{"compound": "Zn2MoO4(TeO3)", "space_group": "P21", "system": "on the r2SCAN structure", "method": "G0W0 and the Bethe-Salpeter equation, for the lowest exciton, which may be dark or indirect", "theoretical optical gap [eV]": 4.54}
{"compound": "Cr23C6", "space_group": "Fm-3m", "method": "HSEsol", "net magnetic moment [μB/atom]": 0.14}
{"compound": "zircon-type ytterbium vanadate", "method": "rev-vdW-DF2", "net magnetic moment [μB/atom]": 0.17}
{"compound": "B2 ZrRu", "space_group": "Pm-3m", "method": "HSE", "formation energy [eV/atom]": -0.89, "measured": "formation enthalpy = -150 kJ/mol (calorimetry)"}
{"compound": "zinc-blende indium monoarsenide", "method": "GGA-PBE", "formation energy [eV/atom]": -0.24, "measured": "formation enthalpy = -60 kJ/mol, or -0.311 eV per atom (at 298 K, by tin solution calorimetry)"}
{"compound": "phenacite (beryllium orthosilicate)", "method": "GGA-PBE", "formation energy [eV/atom]": -2.75, "measured": "formation enthalpy = -2145.6 kJ/mol (phenakite, 298.15 K)"}
{"compound": "rock-salt baria", "method": "B3LYP", "TO phonon at Γ [cm⁻¹]": 99.4, "measured": "zone-centre TO phonon = 4.32 THz (rock salt, 300 K, inelastic neutron scattering)"}
{"compound": "CsCuZrS3", "space_group": "Cmcm", "method": "RPBE", "volume [Å³/atom]": 25.8}
{"compound": "CeRhAs", "space_group": "Pnma", "method": "B3LYP", "theoretical band gap [eV]": 0.00}
{"compound": "K2EuSiSe5", "space_group": "P2_1/c", "method": "HSE", "theoretical least direct gap [eV]": 2.26, "measured": "band gap = 2.0 eV (monoclinic)"}
{"compound": "inverse spinel cupric ferrite", "space_group": "Imma", "method": "r²SCANh", "theoretical band gap [eV]": 1.90}
{"compound": "fcc copper", "method": "GGA-PBEsol", "volume [Å³/atom]": 11.3, "measured": "volume = 11.49 Å³/atom (180 K, diffraction)"}
{"compound": "barium boride", "space_group": "Pm-3m", "method": "MS2", "volume [Å³/atom]": 10.9, "measured": "volume = 11.11 Å³/atom (diffraction)"}
{"compound": "Na2Mg(CO3)2", "space_group": "R-3", "method": "GGA-PBE", "formation energy [eV/atom]": -1.88}
{"compound": "Ba4Cu3Ge20 clathrate", "method": "r²SCAN0", "remark": "perhaps far from converged in the k-mesh", "Debye temperature [K]": 258, "measured": "Debye temperature = 306 K (clathrate, calorimetric, heat capacity)"}
{"compound": "corundum-type Mg4Ta2O9", "space_group": "P-3c1", "system": "on the r2SCAN structure", "method": "LC-ωPBE", "theoretical band gap [eV]": 11.60}
{"compound": "cubic ruthenium diselenide", "method": "RPBE", "volume [Å³/atom]": 18.3, "measured": "volume = 17.42 Å³/atom (diffraction)"}
{"compound": "mullite-type Bi2Ga4O9", "method": "HSE", "bulk modulus [GPa]": 100, "measured": "bulk modulus = 102 GPa (synchrotron powder XRD in diamond anvil cell)"}
{"compound": "spinel zinc cobaltite", "method": "r²SCAN+rVV10", "remark": "the highest polar mode's", "TO phonon at Γ [cm⁻¹]": 673}
{"compound": "chalcopyrite CdGeAs2", "space_group": "I-42d", "method": "r²SCAN", "bulk modulus [GPa]": 61, "measured": "bulk modulus = 69.7 GPa"}
{"compound": "sphalerite-type cadmium(II) telluride", "method": "PBE0", "theoretical least direct gap [eV]": 2.09, "measured": "band gap = 1.5 eV (bulk)"}
{"compound": "InNbO4", "space_group": "P2/c", "method": "r²SCANh", "volume [Å³/atom]": 12.0, "measured": "volume = 11.96 Å³/atom (diffraction)"}
{"compound": "potassium enneahydridorhenate", "space_group": "P-62m", "method": "revPBE+D3", "formation energy [eV/atom]": -0.26}
{"compound": "chromium diantimonide", "space_group": "Pnnm", "method": "B3LYP", "remark": "in its own antiferromagnetic order", "net magnetic moment [μB/atom]": 0.00, "measured": "CrSb2 (I4/mcm): saturation moment per atom = 0.4 μB (saturation moment)"}